Calculations on intermetallic ErAuAl (space group F-43m, no. 216) with MACE-MPA-0 (machine-learned potential) yield a volume per atom of 23.8 Å³ per atom.

Calculations on zirconium titanium chromium nitride (ZrTiCrN3) (space group P3m1, no. 156) (constrained to the ZrTiMoN3 lattice) with LDA yield a magnetic moment per atom of 0.34 μB/atom.

Calculations on TaNbC2 (space group P3m1) with RPBE yield a DOS within ~0.4 eV of EF of 0.323 states/eV per atom.

With PET-MAD-S 1.6 (machine-learned potential), we obtain for sodium gold selenide (NaAuSe) (space group P63/mmc, no. 194) a ΔHf of -0.65 eV/atom.

Calculations on B2 HgLi with r2SCAN yield a volume per atom of 18.3 Å³ per atom. In the lab, it shows a volume of 17.76 Å³/atom (diffraction).

Calculations on rock salt BiLu (space group Fm-3m, no. 225) with r2SCAN yield a DOS within ~0.2 eV of EF of 0.112 states/eV per atom.

With PET-MAD-S 1.6 (machine-learned potential), we obtain for PbMg4S5 (space group I4/mmm) a VRH shear modulus G of 43.67 GPa, a Young's modulus (Voigt–Reuss–Hill average) of 109.0 GPa, an elastic stiffness coefficient c11 of 124.9 GPa, an elastic stiffness coefficient c12 of 49.10 GPa, an elastic stiffness coefficient c13 of 39.59 GPa and an elastic stiffness coefficient c33 of 141.5 GPa.

Calculations on yttrium scandium nitride (YSc2N3) (space group Cmcm, no. 63) (-2.25% uniaxial deformation along [010], cell otherwise fixed) with PBE (remark: without LO-TO splitting) yield a highest optical phonon frequency at Γ of 620 cm⁻¹.

With PBEsol, we obtain for titanium iron germanide (TiFe3Ge8) (space group C222, no. 21) a calculated band gap of 0.00 eV.

With HSE06, we obtain for Bi3SbTe6 (space group Pm, no. 6) a calculated smallest valence-to-conduction band gap at the same k-point of 0.704 eV.

Calculations on Sr6Li2SbAsO12 (space group R-3, no. 148) (under biaxial strain of -0.8% in the (11-20) plane) with HSE06@PBE yield a calculated band gap of 4.97 eV.

With r2SCAN, we obtain for 4H-SiC (space group P63mc) (-2.4% biaxial strain in the (0001) plane) a calculated band gap of 2.43 eV. In the lab, unstrained SiC (4H, P63mc) shows a band gap of 3.23 eV (indirect).

With PBEsol+D3(BJ), we obtain for InBAs2 (space group P-4m2) a volume per atom of 19.5 Å³ per atom.

With PBE+D3(BJ), we obtain for TaNb3O8 (space group P2/m) a volume per atom of 12.1 Å³ per atom.

Calculations on zinc aluminum lead oxide (ZnAl2PbO6) (space group P-6m2, no. 187) with r2SCAN yield a ΔHf of -1.64 eV/atom.

With revTPSS, we obtain for scandium gallium aluminum oxide (ScGa2AlO6) (space group R3, no. 146) a CBM effective mass of 0.35 m_0.

Calculations on In2Mn6CN (space group P4/mmm, no. 123) (under biaxial strain of -0.5% in the (001) plane) with PBEsol yield a magnetic moment per atom of 0.77 μB/atom.

Calculations on lithium manganese nitride (Li2MnN2) (space group P-3m1, no. 164) (under uniaxial strain of +1.5% in the [1-100] direction) with PET-OMat-S (machine-learned potential) yield a lowest zone-center optical phonon frequency (negative if imaginary) of 281.0 cm⁻¹.

With LDA, we obtain for a 2D sheet of zirconium tin selenide (ZrSnSe4) (+1.6% in-plane biaxial strain) a work function φ of 6.11 eV.

With PBE+D3(BJ), we obtain for BiSbTe4 (space group P-6m2, no. 187) a ΔHf of 0.05 eV/atom.

With PBE, we obtain for tin telluride (SnTe) (space group R-3m, no. 166) (constrained to the GeTe lattice) (remark: doubtful) a DOS within ~0.2 eV of EF of 0.117 states/eV per atom.

Calculations on GeSi4C5 (space group I-4) (-3% uniaxial strain along [110]) with PBEsol yield a volume per atom of 10.5 Å³ per atom.

With PBEsol, we obtain for MnNi2Si (space group Fm-3m) a unit-cell edge length a of 5.629 Å, a ρ of 7.462 g/cc and a mean NN distance of 2.438 Å.

Calculations on tantalum iridium oxide (TaIrO4) (space group P21/c, no. 14) (P = 10 GPa) with PBEsol yield a volume per atom of 9.8 Å³ per atom.

Calculations on lanthanum silver zinc antimonide (La2AgZnSb4) (space group P-4m2, no. 115) with r2SCAN yield a volume per atom of 26.7 Å³ per atom.

With LAK, we obtain for barium calcium iron oxide (BaCaFe2O6) (space group P4/mmm, no. 123) a DOS within ~0.2 eV of EF of 0.109 states/eV per atom, a DOS spin polarization near EF of 87.62 % and a maximum local spin moment of 3.551 μB.

With PBEsol, we obtain for lithium manganese arsenide (LiMnAs) (space group P4/nmm, no. 129) a DOS within ~0.2 eV of EF of 0.409 states/eV per atom, a DOS spin polarization near EF of 10.90 % and a maximum local spin moment of 1.678 μB. In the lab, LiMnAs (tetragonal, antiferromagnetic, P4/nmm) shows an ordered moment of 3.72 μB (for Mn, 1.6 K, neutron powder diffraction).

With r2SCAN, we obtain for thortveitite-type Mg2As2O7 (space group C2/m, no. 12) (under uniaxial strain of +0.8% in the [100] direction) a calculated band gap of 3.90 eV.

Calculations on Sn2GeTe3 (space group P-3m1, no. 164) (under uniaxial strain of -1.2% in the [1-100] direction) with PBE yield a volume per atom of 31.4 Å³ per atom.

Calculations on Pd4Ir2Ge2Si (space group Pm, no. 6) with PBE yield a ΔHf of -0.42 eV/atom.

With EAM (force field), we obtain for intermetallic PdAu (space group R-3m, no. 166) (under biaxial strain of +2.25% in the (0001) plane) an energy difference ΔE with respect to the unstrained lattice of 9.765 meV per atom and an average in-plane normal stress (+ tensile, − compressive) of 4.147 GPa.

With LDA, we obtain for Si2GeSn (space group R3m, no. 160) (under uniaxial strain of +2.4% in the [1-100] direction) a lowest zone-center optical phonon frequency (negative if imaginary) of 60.25 cm⁻¹.